First-principles data

At the PET-OMat-S (machine-learned potential) level, ScTiAl4 intermetallic (space group F-43m, #216) (remark: without LO-TO splitting) shows a highest-frequency Γ mode without LO–TO splitting of 506 1/cm.
According to LDA, CdAu2SiTe4 (space group I-42m, #121) (remark: without LO-TO splitting) has a highest-frequency Γ mode without LO–TO splitting of 339 1/cm.
According to PET-MAD-S 1.6 (machine-learned potential), AgCdIrH6 (silver cadmium iridium hydride) (space group F-43m, #216) (on the lattice of NaCdIrH6) (remark: without LO-TO splitting) has a highest-frequency Γ mode without LO–TO splitting of 2110 1/cm.
At the r²SCAN level, GaN (gallium nitride) (+2% biaxial strain in the (10-10) plane) (remark: without LO-TO splitting) shows a highest-frequency Γ mode without LO–TO splitting of 666 1/cm. Experiment gives unstrained GaN (P63mc) a highest zone-centre phonon of 692 cm⁻¹ (300 K, inelastic x-ray scattering).